At the HSE06 level, Y2SiMoO8 (space group I-4, no. 82) ((001)-plane biaxial strain: +2.4%, cell clamped out of plane) shows a computed direct gap Eg,dir of 3.728 eV. According to r2SCAN, Ru3As2 (space group P-3m1, no. 164) has a formation energy per atom of -0.13 eV atom⁻¹. According to PBEsol, TiNb2Ru (space group F-43m) (at 9 GPa) has a V/N of 15.1 Å³/atom. According to r2SCAN+SOC, Hf2GaC (space group P63/mmc, no. 194) has a D(E) averaged from about 0.2 eV below to about 0.2 eV above EF of 0.267 states/eV per atom. According to HSE06, LiNi2Si (space group Fm-3m) (remark: without LO-TO splitting) has a highest-frequency Γ mode without LO–TO splitting of 516 cm⁻¹. At the WC level, LiTaOsGe (space group F-43m, no. 216) shows a lowest Γ-point phonon frequency excluding acoustic modes (imaginary reported as negative) of 171.6 cm⁻¹. At the HSE12 level, L12 TiIr3 (space group Pm-3m, no. 221) (pressurized to 2 GPa) shows a lowest Γ-point phonon frequency excluding acoustic modes (imaginary reported as negative) of 139.1 cm⁻¹. According to PBEsol+DMFT, ZrMoIr6 (space group P4/mmm) has a long-time d-shell moment in the paramagnet (maximum over sites) of 0.071 μ_B, a maximum equal-time d-shell moment of 1.753 μ_B and a quasiparticle mass enhancement factor m*/mb of 1.013. Measurements on unstrained HfO2 (phase not stated) find a band gap of 6.0 eV. According to TPSS, HfO2 (space group Pca21) (-2% biaxial strain in the (001) plane) has a computed energy gap of 4.49 eV. At the PBEsol level, Nb2Au (space group P-1) shows a V/N of 17.4 Å³/atom. At the evGW0@r2SCAN level, HfSn3S6Se2 (space group C2/m, no. 12) shows a computed energy gap of 1.34 eV. Experiment gives Mg2PN3 (Cmc21) a band gap of 5.3 eV (powder, N K-edge X-ray emission and absorption spectroscopy). At the LDA level, wurtzite-derived Mg2PN3 shows a computed energy gap of 3.68 eV.